{"formula": "ordered HfSe0.25S0.75Te", "sg": "P3m1", "xc": "PBE+D3(BJ)", "formation energy per atom [eV per atom]": -1.20}
{"formula": "lithium copper tungsten oxide Li2CuW2O8", "sg": "P-1", "xc": "r2SCAN meta-GGA", "calculated band gap Eg [eV]": 1.10}
{"formula": "ordered Hf0.8Zr0.2C(1 1 0) surface", "sg": "C2/m", "case": "6.2 Å thin film", "xc": "GGA-PBEsol", "average DOS within approximately ±0.2 eV of the Fermi level [states/eV per atom]": 0.264}
{"formula": "lead ruthenium oxide PbRuO4", "sg": "P-421m", "case": "(1 0 0) surface plane, 7.1 Å thin film", "xc": "GGA-PBEsol", "γ_surf [J/m2]": 0.48}
{"formula": "copper(II) bromide (CuBr2)", "case": "neutral vacancy on the bromine sublattice (VBr) in a sheet, periodic cell with 36 atoms", "xc": "GGA-PBE", "thickness between the outermost atoms [Å]": 3.255, "average nearest-neighbor outward relaxation at the defect site [Å]": 0.394, "largest displacement of a host atom [Å]": 0.873}
{"formula": "cobalt silicide Co3Si2", "sg": "P-6m2", "case": "(11-20) surface plane, 3.8 Å thin film", "xc": "r2SCAN+rVV10", "remark": "doubtful", "vacuum work function [eV]": 4.97}
{"formula": "Ag-Cu-Al compound Ag2CuAl", "sg": "P3m1", "xc": "PET-OMat-S (machine-learned potential)", "C44 [GPa]": 33.35}
{"formula": "MoGeSi", "sg": "I4mm", "case": "(110) surface, 7.0 Å film", "xc": "DFT-LDA", "vacuum work function [eV]": 4.50}
{"formula": "ordered In0.8Al0.2As(0 1 0) surface", "sg": "Cm", "case": "8.6 Å thin film", "xc": "GGA-PBE", "calculated direct gap Eg,dir [eV]": 0.963}
{"formula": "ordered Mo0.25W0.75", "sg": "I4/mmm", "case": "at a (001) biaxial strain of +1%", "xc": "GGA-PBE", "remark": "doubtful", "average DOS within approximately ±0.4 eV of the Fermi level [states/eV per atom]": 0.515}
{"formula": "antifluorite potassium oxide", "xc": "r2SCAN meta-GGA", "a-axis length [Å]": 6.372, "experiment": "a = 6.41 Å (C1)"}
{"formula": "strontium palladium arsenide SrPd2As2", "sg": "I4/mmm", "xc": "PBE+rVV10L", "average DOS within approximately ±0.2 eV of the Fermi level [states/eV per atom]": 0.406}
{"formula": "InGaN2", "sg": "R3m", "xc": "GGA-PBEsol", "remark": "doubtful: the gap is so narrow that the bands may be crossed or inverted", "calculated direct gap Eg,dir [eV]": 0.078, "experiment": "In0.5Ga0.5N (alloy, wurtzite, P63mc): band gap 1.75 eV (film, 295 K, optical absorption)"}
{"formula": "scandium vanadium silicide ScVSi2", "sg": "Pmn21", "case": "(1 0 0) surface plane, 5.4 Å thin film", "xc": "GGA-PBE", "mean distance to the closest neighbouring atom [Å]": 2.493, "z_max − z_min of the slab's atomic positions [Å]": 4.028, "shortest interatomic distance [Å]": 2.383}
{"formula": "ordered Mg0.5Zn0.5O(11-20) surface", "sg": "R-3m", "case": "7.5 Å thin film", "xc": "MACE-MPA-0 (machine-learned potential)", "γ_surf [J/m2]": 1.72}
{"formula": "SnS2", "case": "neutral Sn-on-S antisite in a sheet, 36-atom cell", "xc": "GGA-PBEsol", "thickness between the outermost atoms [Å]": 3.683, "average nearest-neighbor outward relaxation at the defect site [Å]": 0.072, "largest displacement of a host atom [Å]": 0.180}